crystal; space group; system; functional; remark; top zone-centre optical mode [1/cm]; observed
zinc-blende GaN; #216; at 1.5 GPa; PBE; without LO-TO splitting; 520; GaN (F-43m) at ambient pressure: highest zone-centre phonon = 552 cm⁻¹
LaYGa2O6; P-3m1; -; PBE; without LO-TO splitting; 699; -
PbSi3C4; P3m1; -; PBEsol; without LO-TO splitting; 892; -
tetragonal Al11Ta2Ti3; #99; -; EAM (force field); without LO-TO splitting; 295; -
wurtzite BP; #186; +3% [11-20] uniaxial strain, lateral dimensions fixed; PBE; without LO-TO splitting; 780; unstrained BP (zinc blende, F-43m): highest zone-centre phonon = 794 cm⁻¹ (300 K, Raman scattering)
graphite (C); #194; under biaxial strain of -1.6% in the (0001) plane; LDA; without LO-TO splitting; 1708; unstrained C (graphite, P63/mmc): highest zone-centre phonon = 1588 cm⁻¹ (E1u infrared-active mode, infrared spectroscopy)
rock-salt ScN; Fm-3m; -; PBE; without LO-TO splitting; 290; ScN (Fm-3m): highest zone-centre phonon = 340.7 cm⁻¹ (film, spectroscopic ellipsometry)
orthorhombic SnSi5; #44; -; MACE-MPA-0 (machine-learned potential); without LO-TO splitting; 424; -
monoclinic AlLuS3; #12; -; MACE-MPA-0 (machine-learned potential); without LO-TO splitting; 437; -
tetragonal Nb2YKO6; #123; -; MACE-MPA-0 (machine-learned potential); without LO-TO splitting; 633; -
orthorhombic PtTiSi; #62; -; PET-MAD-S 1.6 (machine-learned potential); without LO-TO splitting; 428; -
trigonal Hg3S2Se; #164; -; MACE-MPA-0 (machine-learned potential); without LO-TO splitting; 197; -
orthorhombic Zn2CdCaO4; #38; -; PET-OMat-S (machine-learned potential); without LO-TO splitting; 544; -
tetragonal NiCoSi4; #123; under biaxial strain of +2% in the (001) plane; PBEsol; without LO-TO splitting; 444; -
tetragonal ordered Cd0.5Hg0.5Te; #115; -; PBEsol; without LO-TO splitting; 148; -
tetragonal InYF6; #123; -; PET-MAD-S 1.6 (machine-learned potential); without LO-TO splitting; 573; -